RuO2 (ruthenium oxide) in P42/mnm | DFT (PBE) | volume 11 Å³ per atom; vs experimental value: volume = 10.45 Å³/atom (diffraction)
MgCdI4, sheet | HSE06 hybrid DFT | electron affinity 3.8 eV
NbIrSi in Pnma, (001) surface, 10.9 Å film | DFT (PBEsol) | work function 4.4 eV
Fe2SSe in P4mm, atomically thin sheet, 3-layer slab | rev-vdW-DF2 (remark: doubtful) | cleavage energy 0.4 J/m²
CuO (copper(II) oxide) in P42/mmc, (101) slab, 10.1 Å thin film | DFT (PBEsol) | surface energy 0.8 J/m²
alpha-trisilicon tetranitride in P31c, substitutional Ga on the Si site (site 2 of 2), substitution level 1/12 | PET-OMat-S+D3(BJ) (machine-learned potential) | substitution energy 3.2 eV
GeSi2 in P3m1, substitutional Sb on the Ge site (site 1 of 4), substitution level 1/12 | DFT-LDA | substitution energy 1.1 eV
marcasite-type nickel diarsenide (100), 11.7 Å thin film | DFT (PBEsol) | density of states within about 0.2 eV of the Fermi level 0.311 states/eV per atom
Cd3Se2Te (11-20) in P3m1, 6.7 Å thin film | DFT (PBE) | ionization energy 5.5 eV
Ti4ZrN5 in R-3m, neutral Zr-site vacancy, 40-atom supercell | DFT (PBEsol) | mean outward shift of the defect site's first shell of neighbours 0.029 Å | largest shift of a host atom 0.073 Å
Al4CuRu in R-3m | r2SCAN meta-GGA | density of states within about 0.4 eV of the Fermi level 0.368 states/eV per atom
SrSi2 (strontium disilicide) in P4132, (001) slab, 6.5 Å thin film | DFT (PBE) (remark: doubtful: it includes the strain energy of another functional's geometry) | surface energy 0.9 J/m²